Computed values

Calculations on orthorhombic MnB$_2$O$_4$ (space group Pbcn) with r²SCAN+U yield a compression modulus of 76 GPa.
When LiMn2O4 (Fd-3m) is measured, the formation enthalpy is -1381 kJ/mol (298 K). With r²SCAN+U, we obtain for LiMn2O4 (space group Pmn21) an enthalpy of formation of -2.02 eV/atom.
When SiCl4 (phase not stated) is measured, the density is 1.9 g/cm³ (176 K, solid). Calculations on monoclinic silicon tetrachloride (space group P2$_1$/c) with r²SCAN+D4 yield a mass density of 1.99 g/cm3 and an energy above the lowest-energy combination of other phases of -358 meV per atom.
Calculations on hexagonal PbFe$_2$O$_4$ (space group P6$_3$) with r²SCAN+U yield a maximum local magnetic moment of 3.66 μ_B, a J$_s$ of 0.00 T and an energy of the lowest non-ferromagnetic order relative to the ferromagnetic state of -324 meV per magnetic atom.
Calculations on Zr2Ag (space group I4/mmm) with PBE yield a calculated bandgap of 0.00 eV.
Calculations on rhombohedral Ca$_2$AuO$_2$Cl (space group R$\bar{3}$m) with r²SCAN+rVV10 yield a mass density of 5.13 g/cm3, an energy above the lowest-energy combination of other phases of 28 meV per atom and a cohesive energy per atom of 4.93 eV/atom.
With r2SCAN, we obtain for orthorhombic NpMnB$_4$ (space group Pbam) an enthalpy of formation of -0.57 eV/atom.
In experiments on KTl2MoF6 (Fm-3m), the density is 6 g/cm³ (elpasolite, powder). With r²SCAN+U, we obtain for cubic KTl$_2$MoF$_6$ (space group Fm$\bar{3}$m) a mass density of 5.89 g/cm3 and an energy above the lowest-energy combination of other phases of 9 meV per atom.
With r2SCAN, we obtain for KTlCl2 (space group P4/mmm) a cell volume per atom of 32.3 Å^3/atom.
Calculations on tetragonal KMgAs (space group P4/nmm) with HSE06 yield a calculated min. direct gap of 1.96 eV, a mass density of 2.85 g/cm3 and an energy above the lowest-energy combination of other phases of -120 meV per atom.
Calculations on triclinic CsK$_2$RuO$_4$ (space group P$\bar{1}$) with r2SCAN yield an enthalpy of formation of -1.47 eV/atom.
Calculations on orthorhombic TbFeSi$_2$ (space group Cmcm) with PBE yield a cell volume per atom of 16.5 Å^3/atom.
Calculations on orthorhombic iron diboride (space group Pnma) with mBJ yield a calculated E$_g$^dir − E$_g$ (mBJ) of 0.30 eV.
With r2SCAN, we obtain for monoclinic RaSrHfO$_4$ (space group C2/m) a cell volume per atom of 16.5 Å^3/atom.
Calculations on cubic SrRh$_3$B (space group Pm$\bar{3}$m) with PBE yield a mass density of 8.65 g/cm3, an energy above the lowest-energy combination of other phases of 101 meV per atom, a cohesive energy per atom of 5.30 eV/atom and a D(E$_F$) of 0.86 per eV per atom.
With r²SCAN+rVV10, we obtain for tetragonal zinc tin phosphide (space group P$\bar{4}$m2) a cell volume per atom of 22.3 Å^3/atom.
With r2SCAN, we obtain for Li2CoF4 (space group P1) a mass density of 3.43 g/cm3, an energy above the lowest-energy combination of other phases of 43 meV per atom and a cohesive energy per atom of 4.36 eV/atom.
Experiment gives PbHfO3 (perovskite, Pbam) a band gap of 3.4 eV (optical measurement). Calculations on rhombohedral lead hafnate (space group R3c) (compare: mixture) with PBE yield a band-gap energy calculated with the Perdew–Burke–Ernzerhof functional of 3.01 eV.
Calculations on rhombohedral Sc$_4$Fe$_2$PdHg (space group R$\bar{3}$m) with r2SCAN yield a magnetization M of 0.00 μB/atom.
With r²SCAN+rVV10, we obtain for rhombohedral lead cyanamide (space group R3) a gravimetric O$_2$ uptake in the first step of 12.9 %.
With DD-r²SCANH with spin-orbit coupling, we obtain for cubic thallium hexafluoroaluminate (space group Fm$\bar{3}$m) a bandgap difference (lowest direct − fundamental, DD-r2SCANH) of 0.00 eV.
With HSE06, we obtain for hexagonal Ba$_2$PbI$_6$ (space group P$\bar{6}$2m) a calculated min. direct gap of 3.58 eV.
Calculations on Au2Ti4N3 (space group P-3m1) with r2SCAN yield a magnetization M of 0.00 μB/atom.
With r²SCAN+U, we obtain for rhombohedral FeCrF$_6$ (space group R$\bar{3}$) a calculated bandgap of 2.43 eV.